## Zn6GeO8 [Fm-3m], at 6 GPa
AM05 results
mean atomic volume: 12.9 Å3/atom

## NaNi2Ga [#194]
HISS results
mean atomic volume: 17.9 Å3/atom

## InAl3STe5 [Cm], at 4.5 GPa
r2SCAN+rVV10 results
remark: doubtful: the result may have an error that comes from the set-up or the analysis
electron effective mass: 0.25 m0

## CSe2 [#136], under an applied pressure of 3 GPa
r2SCAN results
remark: doubtful
electron effective mass: 0.69 m0

## LaYRh2In4 [C2/m], at 4.5 GPa
r2SCAN results
relative change in volume ΔV/V_0: -4.447 %

## U2Co3Si [#194], biaxial ε_∥ = +1.2%, (0001) plane
PBEsol results
mean atomic volume: 13.8 Å3/atom

## hcp Hf
PBEsol results
remark: without LO-TO splitting
ω_max(Γ): 105 cm⁻¹

## NaRa2ReO6 [#225]
HSE06 results
mean atomic volume: 15.0 Å3/atom

## ZnPb4SSe4 [I4/m]
PBEsol results
formation energy from the elements: -0.48 eV atom⁻¹

## Ni2Pd4Cu3In3 [P3m1]
LDA results
remark: doubtful: it includes the strain energy of another functional's geometry
formation energy from the elements: -0.20 eV atom⁻¹

## GaBiS2 [C2/c]
r2SCAN results
DOS near E_F (about ±0.4 eV): 0.101 states/eV per atom

## Li3VO4 [#13], -1% [010] uniaxial strain
PET-MAD-S 1.6+D3(BJ) (machine-learned potential) results
mean atomic volume: 8.2 Å3/atom
measured: unstrained Li3VO4 (Pmn21): volume 10.65 Å³/atom (diffraction)

## MnAu4Mg3 [#139], biaxial ε_∥ = +1.5%, (001) plane
SevenNet-0 (machine-learned potential) results
mean atomic volume: 17.6 Å3/atom

## PbIn2O4 [#227]
MACE-MPA-0 (machine-learned potential) results
remark: without LO-TO splitting
ω_max(Γ): 525 cm⁻¹

## Be8CoIrAl2 [#115], under an applied pressure of 6 GPa
r2SCAN results
mean atomic volume: 8.8 Å3/atom

## Ga5N2P2As [#44], +2% [010] uniaxial strain
r2SCAN results
directionally averaged hole effective mass (harmonic mean): 0.202 m0
total energy per atom referenced to zero strain: 3.411 meV/atom
uniaxial normal stress (compression negative): 3.283 GPa

## Cd8SeTe7 [#25]
PBEsol results
electron effective mass: 0.05 m0

## Sc2SbSe [Pmmn]
PBEsol results
DOS near E_F (about ±0.2 eV): 0.499 states/eV per atom
shear modulus (VRH average): 46.54 GPa
aggregate Young's modulus Y (VRH): 116.3 GPa
ν_VRH: 0.250
speed of sound (longitudinal, polycrystalline): 5.101 km s⁻¹
polycrystalline transverse sound velocity: 2.946 km s⁻¹

## Mo2SSe3 [#8], under an applied pressure of 1 GPa
r2SCAN+rVV10 results
lattice parameter a: 11.75 Å
lattice parameter b: 6.506 Å
cell parameter along the c axis: 8.582 Å
calculated density: 6.297 g/cm3
mean nearest-neighbor separation: 2.478 Å
minimum first-shell coordination distance d_min of Se: 2.487 Å

## HfTiS3Se [#6], with the lattice vectors of HfZrS3Se
rev-vdW-DF2 results
remark: doubtful: the gap is so narrow that the bands may be inverted
electron effective mass: 0.68 m0

## Ag2AsOF5 [Imm2], +2% biaxial strain in the (001) plane
r2SCAN results
median energy of optical excitations: 10.56 eV
total energy per atom referenced to zero strain: 2.450 meV/atom
average in-plane stress (σ_xx + σ_yy)/2 (tensile > 0): 1.470 GPa

## TiC [Cmmm]
PET-OMat-S (machine-learned potential) results
remark: without LO-TO splitting
ω_max(Γ): 523 cm⁻¹

## Au7Cu [I4/mmm]
r2SCAN results
remark: doubtful
DOS near E_F (about ±0.2 eV): 0.249 states/eV per atom

## MgZn3SSe3 [#156]
SG4 results
theoretical minimum direct band gap: 1.576 eV